First-principles data

crystal, space group, system, theory, remark, result, observed
theta-alumina, "C2/m, no. 12", "neutral O vacancy (site 3 of 3), cell size N_atoms = 30", GGA-PBE, -, average nearest-neighbor outward relaxation at the defect site -0.027 angstrom; maximum host-atom displacement Δr_max 0.196 angstrom, -
monoclinic Ge₃Se₄Sn, "P2₁/m, no. 11", "2D sheet, 1L", rev-vdW-DF2, -, electron band mass 0.18 m_e, -
CoAg, P-6m2, -, DFT-LDA, -, formation energy 0.49 eV per atom, -
monoclinic Al₂Ga₃P₅(010) surface, "Cm, no. 8", 5.7 Å thick film, DFT-LDA, -, theoretical minimum direct band gap 0.627 eV, -
BN (boron nitride), -, "thin (10-10)-oriented layer, ca. 9 Å thick", PBE0@PBE, -, electron affinity 1.64 eV, -
cubic ZnO (zinc oxide), "F-43m, no. 216", "(110) face, 11.3 Å thick film", GGA-PBEsol, -, electron affinity 4.97 eV, "ZnO (wurtzite, P63mc): electron affinity = 4.57 eV (298 K)"
Mg2SnZn3S3Se3, P31m, "As substituting for Se, 1 in 9", HSE, -, largest single-site spin moment (m_max) 0.187 μB, -
MoSi2-type Al₂Fe(100) surface, -, 7.4 Å thick film, DFT-LDA, doubtful, theoretical E_gap 0.00 eV, -
chalcopyrite copper gallium telluride, -, "Se at the Te position, 1/16 substitution", PBEsol+D3(BJ), doubtful: it includes the strain energy of another functional's geometry, substitutional energy -0.36 eV, -
La3Mg, -, "(111) film, about 12 Å thick", GGA-PBE, -, work function Φ 3.13 eV, -
cubic AlMo₆Pt, "Pm-3, no. 200", "neutral C interstitial, 32-atom supercell, referenced to the pure elements", PET-OMat-S (machine-learned potential), -, ΔEf 2.22 eV, -
tetrataenite (FeNi), -, "neutral Fe vacancy, cell size N_atoms = 32", r²SCAN, -, DOS near EF (about ±0.4 eV) 0.622 states/eV per atom; spin polarisation near the Fermi level -59.27 %; cell spin magnetic moment 53.16 μB; largest single-site spin moment (m_max) 3.030 μB, -
1T-hafnium diselenide, "P-3m1, no. 164", "2D sheet, 1L", DFT-LDA, -, theoretical E_gap 0.39 eV, bulk HfSe2 (P-3m1): band gap = 1.13 eV
orthorhombic barium disilicide, "Pnma, no. 62", -, HSE, -, theoretical largest eigenvalue gap in the neighborhood of the Fermi level 1.342 eV; theoretical gap between the highest occupied and lowest unoccupied levels 1.342 eV, "band gap = 1.3 eV (orthorhombic BaSi2 type, 300 K, indirect)"
zinc-blende scandium nitride, -, "Cd at the Sc position, 1/16 substitution", GGA-PBEsol, -, cell spin magnetic moment 1 μB; largest single-site spin moment (m_max) 0.106 μB, -
monoclinic Na₂O₄SnZn, "C2/m, no. 12", -, GGA-PBEsol, -, unit-cell parameter a 10.91 angstrom; b 3.136 angstrom; cell length c 5.423 angstrom; mass density 5.338 g/cm³; average nearest-neighbor distance ⟨dNN⟩ 2.162 angstrom; angle β between the conventional lattice vectors a and c 99.72 °, -
ZB indium arsenide, -, -, PBE+D3, doubtful, longitudinal sound velocity vl (polycrystalline) 3.905 km s⁻¹; transverse wave speed cT in a polycrystalline solid 2.090 km s⁻¹; θD from the mean sound velocity 225.1 K, "longitudinal speed of sound = 4.2 km/s, transverse speed of sound = 2.35 km/s, Debye temperature = 249 K (sphalerite, 0 K)"
orthorhombic AsGa₃Sb₂(100) surface, "Imm2, no. 44", 8.4 Å thick film, RPBE, -, theoretical E_gap 0.79 eV, -
rhombohedral YI₃ (yttrium iodide), "R-3, no. 148", -, PBE+D3(BJ), -, atomic volume 41.2 Å³ per atom, "volume = 42.23 Å³/atom (293 K, diffraction)"
O3-type sodium chromium disulfide(11-20) surface, -, 3.5 Å thick film, r²SCAN, doubtful, work function Φ 4.06 eV, -
trigonal Mo₂SeTe₃, "P3m1, no. 156", "Bi at the Te position (site 3 of 3), 1/12 substitution", rev-vdW-DF2, -, unit-cell parameter a 3.470 angstrom; cell length c 13.81 angstrom; mean dopant–neighbour distance over the 3 closest atoms 2.875 angstrom; ΔV/V (per-atom volumes) -0.148 %, -
orthorhombic C₃N₃NbTa₅(010) surface, "Amm2, no. 38", 9.1 Å thick film, GGA-PBEsol, -, surface energy γ 3.61 J/m², -
trigonal Ga₃InSSe₃, "P3m1, no. 156", "Cd at the In position, at a (0001) biaxial strain of +2% (ordered structure's axes), site fraction 1/4", PBE+D3(BJ), doubtful, cell spin magnetic moment 0.186 μB; largest single-site spin moment (m_max) 0.011 μB, -
tetragonal Br₇ClLi₆V, "I4mm, no. 107", -, DFT-LDA, doubtful, electron band mass 1.05 m_e, -